{"compound": "terbium diboride", "space_group": "P6/mmm", "method": "r²SCAN+D4", "cell length a [Å]": 3.293, "c lattice constant [Å]": 3.888, "observed": "a = 3.28, c = 3.86 Å (hexagonal)"}
{"compound": "gaspéite (nickel(II) carbonate)", "method": "HSE06+D3", "remark": "D3 may have made this false", "cell length a [Å]": 4.581, "c lattice constant [Å]": 14.643, "observed": "a = 4.598, c = 14.723 Å (calcite type, 299 K, X-ray diffraction)"}
{"compound": "cubic Laves phase NbCo2", "method": "AM05", "cell length a [Å]": 6.638, "observed": "a = 6.774 Å (diffraction)"}
{"compound": "alpha-vanadium(V) oxide", "method": "HSEsol", "cell length a [Å]": 3.524, "cell length b [Å]": 11.309, "c lattice constant [Å]": 4.449, "observed": "a = 3.564, b = 11.512, c = 4.368 Å (292 K, diffraction, on the paper's own axes)"}
{"compound": "β-digallium triselenide", "method": "SCAN", "cell length a [Å]": 6.717, "cell length b [Å]": 11.789, "c lattice constant [Å]": 6.682, "β [deg]": 108.61, "observed": "a = 6.66 Å (diffraction structure determination, on the paper's own axes)"}
{"compound": "neodymium mononitride", "space_group": "Fm-3m", "method": "rev-vdW-DF2", "cell length a [Å]": 5.139, "observed": "a = 5.15 Å (NaCl type)"}
{"compound": "SrSn2Se4", "space_group": "Fdd2", "method": "r²SCAN+rVV10", "remark": "it relaxed far from the starting structure", "cell length a [Å]": 21.085, "cell length b [Å]": 21.079, "c lattice constant [Å]": 15.098, "observed": "a = 21.892, b = 21.893, c = 13.547 Å (293 K, diffraction, on the paper's own axes)"}
{"compound": "L12-ordered Mn3Ir", "method": "LAK", "cell length a [Å]": 3.920, "observed": "a = 3.77 Å"}